Simulation summary

Task: estimate the r2SCAN result for MgBa3GeN4 (space group Pnna).
Answer: computed direct gap E_g^dir 2.02 eV

Q: What does r2SCANh give for Zn2I3Cl3 (space group C2)?
A: The computed direct gap E_g^dir is 2.88 eV, the bandgap calculated with spin–orbit coupling (SOC) is 2.61 eV, the crystallographic density D_x is 3.70 g/cm³ and the energy relative to competing phases is 5 meV atom⁻¹.

Q: What does r2SCANh give for WLu2O6 (space group P2/c)?
A: The computed direct gap E_g^dir is 4.49 eV, the bandgap calculated with spin–orbit coupling (SOC) is 4.39 eV, the crystallographic density D_x is 9.79 g/cm³ and the energy relative to competing phases is -49 meV atom⁻¹.

Task: estimate the HSE06 result for scandium(III) sulfide (Sc2S3) (space group C2/m).
Answer: computed direct gap E_g^dir 1.75 eV
Experiment gives Sc2S3 (Fddd) a band gap of 2.53 eV (powder, diffuse reflection spectroscopy).

Task: estimate the HSE06 result for V2BiLaO8 (space group I-4).
Answer: computed direct gap E_g^dir 4.01 eV and bandgap calculated with spin–orbit coupling (SOC) 3.60 eV

Task: estimate the r2SCANh result for barium diselenide (BaSe2) (space group C2/c).
Answer: computed direct gap E_g^dir 1.77 eV, crystallographic density D_x 4.85 g/cm³ and energy relative to competing phases -8 meV atom⁻¹
In the lab, BaSe2 (C2/c) shows a density of 4.94 g/cm³ (ThC2 type, X-ray diffraction).

Q: What does HSE06 give for NaLa2BiSe2 (space group P-3m1)?
A: The computed direct gap E_g^dir is 1.02 eV.

Task: estimate the HSE06 result for Bi6Mg5CaBa3 (space group Cm).
Answer: computed direct gap E_g^dir 1.09 eV

Q: What does r2SCANh give for Nb3NaO5F6 (space group C2/c)?
A: The computed direct gap E_g^dir is 4.74 eV and the crystallographic density D_x is 3.62 g/cm³.

Task: estimate the HSE06+D3 result for BTe (space group P-3m1).
Answer: computed direct gap E_g^dir 3.09 eV and crystallographic density D_x 5.85 g/cm³

Q: What does HSE06 give for AuSi3C4As (space group P3m1)?
A: The computed direct gap E_g^dir is 0.73 eV.

Task: estimate the HSE06 result for Ga4SiO8 (space group C2/m).
Answer: computed direct gap E_g^dir 4.62 eV and bandgap calculated with spin–orbit coupling (SOC) 4.60 eV

Q: What does HSE06 give for VSi2N4 (space group P6_3/mmc)?
A: The computed direct gap E_g^dir is 0.35 eV.

Q: What does r2SCAN give for GaCs3OS2 (space group P2_1/c)?
A: The computed direct gap E_g^dir is 3.26 eV.

Q: What does HSE06 give for RuRb2NOF5 (space group I4mm)?
A: The computed direct gap E_g^dir is 3.54 eV.

Q: What does r2SCAN give for Ba4K3Sb3O (space group Cmcm)?
A: The computed direct gap E_g^dir is 0.68 eV.

Q: What does HSE06 give for Bi2Ba3O6 (space group I4/mmm)?
A: The computed direct gap E_g^dir is 1.67 eV.

Q: What does HSE06 give for Al3Ga2SI9 (space group P1)?
A: The computed direct gap E_g^dir is 4.11 eV.

Task: estimate the r2SCAN result for zinc aluminum telluride (ZnAl2Te4) (space group I-4).
Answer: computed direct gap E_g^dir 2.19 eV

Q: What does HSE06 give for Na3BSe3 (space group P2_1/c)?
A: The computed direct gap E_g^dir is 3.29 eV, the crystallographic density D_x is 3.19 g/cm³ and the energy relative to competing phases is 15 meV atom⁻¹.

Task: estimate the HSE06 result for Zr7Ba2O16 (space group R-3).
Answer: computed direct gap E_g^dir 5.67 eV and bandgap calculated with spin–orbit coupling (SOC) 5.43 eV

Q: What does r2SCAN give for BAsO3 (space group Pa-3)?
A: The computed direct gap E_g^dir is 4.94 eV.

Q: What does HSE06 give for beryllium oxide (BeO) (space group P6_3mc)?
A: The computed direct gap E_g^dir is 9.55 eV.
In experiments on BeO (wurtzite, P63mc), the band gap is 10.5 eV (approximate value).

Task: estimate the HSE06 result for Au2BaS2 (space group I4_1/amd).
Answer: computed direct gap E_g^dir 2.49 eV
In the lab, it shows an optical gap of 2.49 eV (at an unstated temperature).